Computed values

## ordered In₀.₅Ga₀.₅P [#156]
GFN1-xTB (tight binding) results
remark: without LO-TO splitting
top optical phonon: 341 cm⁻¹
expt.: In0.5Ga0.5P (alloy, F-43m): highest zone-centre phonon = 372 cm⁻¹ (infrared transmission)

## ZnAl₄As₄S [#160]
DSH results
calculated smallest direct gap: 2.527 eV